1. Zn16Ge15BiSb31Te (P1, no. 1): HSEsol calculated band gap 0.60 eV
2. BiCdO2Br (Amm2, no. 38): HSE06 calculated band gap 3.00 eV; vs observed: BiCdO2Br (alloy, I4/mmm): band gap 2.76 eV (nanostructure, diffuse reflectance)
3. Co8Zn3Ge5 (Pm-3m, no. 221): r2SCAN calculated band gap 0.00 eV
4. ordered Ba0.5Sr0.5O2 (C2/m, no. 12): r2SCAN calculated band gap 3.29 eV
5. NaLi2Sc5W10Mo2 (P4mm, no. 99): r2SCAN calculated band gap 0.00 eV
6. ScNiBC (P4/nmm, no. 129): r2SCAN calculated band gap 0.00 eV
7. Ca2HgGa (Fm-3m, no. 225): r2SCAN calculated band gap 0.00 eV
8. SrZnAs2 (P21/m, no. 11): HSE06 calculated band gap 0.46 eV
9. Mg4W3TeO16 (P2, no. 3): an optimally tuned hybrid with spin-orbit coupling calculated band gap 5.47 eV
10. AlTeF7 (C2/m, no. 12): evGW0 calculated band gap 10.04 eV
11. AgIn27As27I (R3, no. 146): HSE06 calculated band gap 0.28 eV
12. Sn2Ta2O7 (Fd-3m, no. 227): HSE06 calculated band gap 2.31 eV